Simulation summary

Calculations on orthorhombic ordered Ta2.5Nb0.5S2 (Cmmm, orthorhombic) with r2SCAN+D3(BJ) yield a max. Γ phonon freq. (computed cell) of 324.3 cm^-1 and an enthalpy of mixing ΔH_mix from the I4/mmm end members Nb3S2 and Ta3S2 of 7.827 meV per atom.
With HSE06, we obtain for cubic Ru2Si (Fm-3m, cubic) (P = 8 GPa) a V/N of 13.9 Å^3/atom.
Calculations on Ga2BP3 (P3m1) with PBEsol yield a V/N of 17.1 Å^3/atom.
Calculations on tetragonal BaCa2Mg (P4/mmm, tetragonal) with PBEsol (remark: without LO-TO splitting) yield a top zone-centre optical mode of 188 cm^-1.
Calculations on γ-nitrogen (N) (P = 1 GPa) with HSE06+D3 (remark: doubtful: two programs disagree under rVV10) yield a V/N of 18.1 Å^3/atom.
With r2SCAN, we obtain for orthorhombic lutetium tantalate (Cmcm, orthorhombic) (at the lattice parameters of LuVO4) a lowest zone-center optical phonon frequency (negative if imaginary) of 59.06 cm^-1, a mean clamped-ion dielectric constant of 3.581 and a mean long-wavelength refractive index of 1.892. In experiments on unstrained LuTaO4 (M'-type fergusonite, P2/a, P2/c), the electronic permittivity is 4.18 (ceramic, 300 K, infrared reflectivity fit).
Calculations on tetragonal La3LuLi4O4 (I4mm, tetragonal) with r2SCAN (remark: without LO-TO splitting) yield a top zone-centre optical mode of 534 cm^-1.
With PBEsol+SOC, we obtain for hexagonal Ta3Ti2CN4 (P-6m2, hexagonal) a magnetic moment per atom of 0.06 μB per atom.
Calculations on YTe2 (P4/nmm) with PBEsol yield a V/N of 28.0 Å^3/atom.
With rVV10, we obtain for SnGeSSe3 (P3m1) (remark: doubtful: differences from other cells or methods may come from unequal k-meshes, smearings or other settings; without LO-TO splitting) a top zone-centre optical mode of 297 cm^-1.
Calculations on orthorhombic TiNiGe (Pnma, orthorhombic) (+2% uniaxial deformation along [010]) with PBEsol yield a V/N of 13.6 Å^3/atom.
Calculations on hexagonal SrCo2Al3 (P6/mmm, hexagonal) with SevenNet-l3i5 (machine-learned potential) yield a lowest zone-center optical phonon frequency (negative if imaginary) of 90.87 cm^-1.